Simulation summary

crystal & space group & case & measured & theory & remark & result \\
\hline
SnSi5C6 & P3m1 & - & - & RS-DDH & - & calculated smallest direct gap 3.371 eV \\
La1 Li1 Mg1 Pd2 & I4̄m2 & - & - & vdW-DF-cx & - & lowest optical phonon at the zone centre (negative if imaginary) 90.53 cm⁻¹ \\
Cd1 Cu2 S2 Si1 Te2 & C2 & - & - & BEEF-vdW & - & mean electron effective mass 0.11 m_e \\
ordered Mg₀.₂₅Cd₀.₇₅Se₀.₂₅Te₀.₇₅ & Cm & - & - & MACE-MPA-0+D3(BJ) (machine-learned potential) & - & volume 33 Å³/atom \\
In4 N3 P1 & P3m1 & - & - & HSE06 & - & density of states within about 0.2 eV of the Fermi level 0.065 states/eV per atom \\
Cd2 Se3 Zn1 & P3m1 & -3% uniaxial strain parallel to [0001] & unstrained Cd2 Se3 Zn1 (alloy, P63mc): band gap = 1.99 eV (295 K, photoluminescence) & TASK & - & calculated smallest direct gap 2.043 eV \\
ordered MgBr₀.₅I₁.₅ & Pm & - & - & HLE17 & doubtful & hole mass (harmonic mean over directions) 0.895 m_e \\
ordered Sr₀.₅Ca₁.₅Cu & P4mm & - & - & PBEsol & - & elastic constant C33 47.19 GPa; elastic constant C44 15.22 GPa; Drude plasma energy (mean over directions) 4.226 eV; Drude plasma energy (in the basal plane) 4.118 eV; Drude plasma energy (along c) 4.433 eV; resistivity times mean free path, ρλ (mean over directions) 14.67 10⁻¹⁶ Ω m² \\
SrCo2Al9 & P6/mmm & - & band gap = 0 eV (a metal, no gap) & PBEsol+DMFT & - & calculated band gap 0.0 eV \\
As2 Se3 & C2/m & ε = -1.5% along [010], all other strain components zero & - & r²SCAN+D3(BJ) & - & lowest optical phonon at the zone centre (negative if imaginary) 46.21 cm⁻¹ \\
Ca1 Mg2 N2 & P3̄m1 & - & - & PBEsol & - & highest zone-centre vibration of the computed cell 528.8 cm⁻¹ \\
Bi1 Ca2 Li1 O1 & P4/mmm & - & - & r²SCAN50 & - & calculated band gap 3.1 eV \\
N2 O1 Ti2 & I4/mmm & in the unit cell of Zr₂N₂O & - & HSE06 & - & calculated band gap 1.9 eV \\
Cu1 Mg1 Ni1 Zn1 & F4̄3m & 5 GPa & - & LDA & - & volume 12 Å³/atom \\
Ag1 Al1 Y2 & Fm3̄m & - & - & HSE06 & - & formation energy -0.4 eV/atom \\
Cu1 Sb1 Zn1 & Cmcm & in the unit cell of CuZnBi & - & HSE06 & - & density of states within about 0.2 eV of the Fermi level 0.265 states/eV per atom \\